[sX-LDA] thallium chloride (001) surface (space group Fm-3m), slab thickness = 12.7 Å: theoretical Eg = 3.4 eV; vs measured: bulk TlCl (Pm-3m): band gap = 3.2 eV (single crystal, luminescence excitation spectra)
[HSE06] AlHf2MgNi4 (10-10) surface (space group P-3m1), slab thickness = 3.6 Å: theoretical Eg = 0.0 eV
[r2SCAN] Pb4SnSSe4 (space group R3m), (11-20) surface, 6.4 Å film: theoretical Eg = 0.7 eV
[HSE12s] Al2CeGe2 (space group P-3m1): theoretical Eg = 0.0 eV
[HISS+SOC] Cl2Cs2F4Se (space group I4/m): theoretical Eg = 4.3 eV
[LDA] silver gallium telluride (010) surface (space group P2_1/c), slab thickness = 4.1 Å: theoretical Eg = 1.8 eV; vs measured: bulk AgGaTe2 (chalcopyrite, I-42d): band gap = 1.32 eV (300 K)
[r2SCAN+SOC] Ca6Pd5Ag (space group Cmmm), (010) surface, 14.9 Å film: theoretical Eg = 0.0 eV
[MS2] In2Mg6Zn (space group P-62m): theoretical Eg = 0.0 eV
[HISS] Al2MnO8W (space group Cmmm): theoretical Eg = 2.6 eV
[PBEsol] BiIn2SbZr12 (space group Fm-3): theoretical Eg = 0.0 eV
[HSE06] MoSiV2 (space group Ama2): theoretical Eg = 0.0 eV
[HSE06] ClH2NdO2 (010) surface (space group P2_1/m), slab thickness = 3.8 Å: theoretical Eg = 5.7 eV
[LDA] Ce2Pd2In (space group P4/mbm): theoretical Eg = 0.0 eV
[HSE12s] GeNb2Ni2Si (110) surface (space group Pmc2_1), slab thickness = 9.8 Å: theoretical Eg = 0.0 eV
[MS0] AuGaZr (space group F-43m): theoretical Eg = 0.8 eV
[HSE06] CaNi2In2 (space group I4/mmm), (100) surface, 6.5 Å film: theoretical Eg = 0.0 eV